* MnFeCo3Pt3 (P4mm): PET-OMat-S (machine-learned potential) elastic stiffness constant C44 120.8 GPa, isotropic Poisson ratio (VRH) 0.230, longitudinal wave velocity of the polycrystalline aggregate 4.180 km/s, v_t (polycrystal) 2.476 km/s, Debye temperature from elastic wave velocities 346.7 K
* ordered Ta0.5Nb0.5N (P-62m): SevenNet-0 (machine-learned potential) elastic stiffness constant C44 145.6 GPa, isotropic Poisson ratio (VRH) 0.299, longitudinal wave velocity of the polycrystalline aggregate 6.823 km/s, v_t (polycrystal) 3.654 km/s, Debye temperature from elastic wave velocities 546.0 K
* LiCuFBr (R3m): PET-MAD-S 1.6 (machine-learned potential) elastic stiffness constant C44 9.86 GPa
* Ba2SnPbO6 (P4/mmm): DFT-PBEsol (remark: doubtful) elastic stiffness constant C44 72.95 GPa, isotropic Poisson ratio (VRH) 0.239, longitudinal wave velocity of the polycrystalline aggregate 5.493 km/s, v_t (polycrystal) 3.217 km/s, Debye temperature from elastic wave velocities 430.8 K
* ordered InSb0.8As0.2 (R3m): SevenNet-l3i5 (machine-learned potential) elastic stiffness constant C44 11.82 GPa
* BiGaO3 (P6_3/mmc): SevenNet-l3i5 (machine-learned potential) elastic stiffness constant C44 81.48 GPa, isotropic Poisson ratio (VRH) 0.363, longitudinal wave velocity of the polycrystalline aggregate 5.161 km/s, v_t (polycrystal) 2.392 km/s, Debye temperature from elastic wave velocities 333.8 K
* CdB2TiO6 (R-3): MACE-MPA-0 (machine-learned potential) elastic stiffness constant C44 41.84 GPa
* InGaAlAs3 (P3m1): PET-MAD-S 1.6+D3(BJ) (machine-learned potential) elastic stiffness constant C44 30.52 GPa, isotropic Poisson ratio (VRH) 0.271, theoretical Vickers hardness (H_v, empirical model) 5.219 GPa, longitudinal wave velocity of the polycrystalline aggregate 4.703 km/s, v_t (polycrystal) 2.637 km/s, Debye temperature from elastic wave velocities 301.7 K
* InScZnO4 (R3m): MACE-MPA-0 (machine-learned potential) elastic stiffness constant C44 48.34 GPa, isotropic Poisson ratio (VRH) 0.335, longitudinal wave velocity of the polycrystalline aggregate 6.202 km/s, v_t (polycrystal) 3.092 km/s, Debye temperature from elastic wave velocities 438.2 K
* Ba (Im-3m): DFT-PBEsol elastic stiffness constant C44 11.37 GPa, isotropic Poisson ratio (VRH) 0.220; vs lab value: C44 = 9.5 GPa (300 K, inelastic neutron scattering), Poisson's ratio = 0.28 (bcc)
* ordered Sn0.1Si0.4Ge0.5 (I-4): PET-OMat-S (machine-learned potential) elastic stiffness constant C44 56.74 GPa, isotropic Poisson ratio (VRH) 0.213, theoretical Vickers hardness (H_v, empirical model) 6.993 GPa, longitudinal wave velocity of the polycrystalline aggregate 5.473 km/s, v_t (polycrystal) 3.304 km/s, Debye temperature from elastic wave velocities 381.0 K
* SnSi5Ge6 (P3m1): GFN1-xTB (tight binding) elastic stiffness constant C44 29.68 GPa, isotropic Poisson ratio (VRH) 0.298, theoretical Vickers hardness (H_v, empirical model) 5.069 GPa, longitudinal wave velocity of the polycrystalline aggregate 5.384 km/s, v_t (polycrystal) 2.886 km/s, Debye temperature from elastic wave velocities 333.3 K
* Ta2VCN2 (P3m1): SevenNet-l3i5 (machine-learned potential) elastic stiffness constant C44 109.7 GPa, isotropic Poisson ratio (VRH) 0.306, longitudinal wave velocity of the polycrystalline aggregate 6.383 km/s, v_t (polycrystal) 3.373 km/s, Debye temperature from elastic wave velocities 514.5 K
* PtAu (P4/mmm): EAM (force field) (remark: doubtful: it relaxed to a cell whose proportions differ from the given one's by over 8%) elastic stiffness constant C44 60.73 GPa
* HfWB (P3m1): PET-OMat-S (machine-learned potential) elastic stiffness constant C44 72.54 GPa, isotropic Poisson ratio (VRH) 0.319, longitudinal wave velocity of the polycrystalline aggregate 4.550 km/s, v_t (polycrystal) 2.345 km/s, Debye temperature from elastic wave velocities 318.1 K
* Ti3VO8 (P-4m2): PET-OMat-S (machine-learned potential) elastic stiffness constant C44 39.62 GPa